Computed values

| Compound | Symmetry | Case | Functional | V/N [Å3/atom] | experiment |
|---|---|---|---|---|---|
| TaVNb2O10 | Cm, monoclinic | at a pressure of 5 GPa | r²SCAN | 12.6 | - |
| ZnSiO3 | C2/m | -2.4% biaxial strain in the (010) plane | vdW-DF2 | 10.0 | unstrained ZnSiO3 (C2/c): volume 11.05 Å³/atom (diffraction) |
| YAlO3 | R32, rhombohedral | - | PBEsol | 11.3 | YAlO3 (P63/mmc): volume 12.34 Å³/atom (diffraction) |
| PbSn3S4 | R-3m, rhombohedral | at a pressure of 4.5 GPa | LDA | 22.2 | - |
| W | Im-3m | - | r²SCAN | 15.9 | volume 15.85 Å³/atom (298 K, diffraction) |
| ordered Ta1.5Nb1.5Si2 | Amm2, orthorhombic | - | PBE | 16.0 | - |
| ordered GaP0.5As0.5 | F-43m, cubic | - | PBE | 22.4 | - |
| RuCo3GeSi3 | R3 | +1.5% biaxial strain in the (0001) plane | PBEsol | 11.7 | - |